Simulation summary

Compound & Symmetry & System & Functional & Average volume per atom [A^3/atom] & lab value \\
\hline
C5FeO5 & C2/c & (100)-plane biaxial strain: +2.4% & PET-MAD-S 1.6+D3(BJ) (machine-learned potential) & 15.6 & unstrained C5FeO5 (C2/c): volume 16.01 Å³/atom (diffraction) \\